Calculated properties

Q: What does GGA-PBEsol give for Nb2Sn3Ge [Fdd2] (+2.4% uniaxial strain along [001])?
A: The density of states N(E) averaged over approximately EF ± 0.4 eV is 0.517 states/eV per atom, the E_strain is 4.960 meV atom⁻¹ and the uniaxial normal stress (compression negative) is 2.871 GPa.

Q: What does GGA-PBEsol give for monoclinic Al6CuRu2 [C2/c] (-1.5% uniaxial strain along [010])?
A: The theoretical bandgap energy is 0.00 eV.

In experiments on AsLiSr (Pnma), the volume is 23.13 Å³/atom (295 K, diffraction).
Q: What does HSE06 hybrid DFT give for hexagonal AsLiSr [P63/mmc]?
A: The cell volume per atom is 23.7 Å³/atom.

Task: estimate the GW (G₀W₀@r2SCAN) result for monoclinic Cd3SeSn2Te4 [Cm].
Answer: theoretical bandgap energy 1.28 eV

Task: estimate the TM result for tetragonal Al4NiRhRu2 [P4mm].
Answer: density of states N(E) averaged over approximately EF ± 0.2 eV 0.468 states/eV per atom

Q: What does r2SCAN meta-GGA give for In3AlN2Sb2 [Cm]?
A: The cell volume per atom is 22.4 Å³/atom.

Q: What does PET-OMat-S (machine-learned potential) give for Cu3AgGe2S4Se2 [P1] (remark: without LO-TO splitting)?
A: The highest optical phonon frequency at Γ is 376 cm-1.

Task: estimate the HSE06+D3(BJ) result for monoclinic Hf3S3Se2Te [Cm].
Answer: theoretical lowest direct bandgap 0.676 eV

Q: What does LDA+SOC give for As2SSe2 [C2/m] (at 2 GPa)?
A: The harmonic average of the effective mass of holes over crystal directions is 0.376 mₑ.

Q: What does AM05 give for tetragonal CuNi3Pt4 [I4/mmm]?
A: The magnetic moment is 0.42 Bohr magnetons per atom.

Q: What does GGA-PBEsol give for orthorhombic CoFe5MnNi [Immm] (-3% biaxial strain in the (001) plane)?
A: The theoretical bandgap energy is 0.00 eV.

Task: estimate the HSE06 hybrid DFT result for rhombohedral Cs2CuKRb2Sb2 [R-3m].
Answer: lattice parameter a 6.321 angstrom, cell parameter along the c axis 28.98 angstrom, calculated density 3.889 g/cc and average nearest-neighbor distance 3.293 angstrom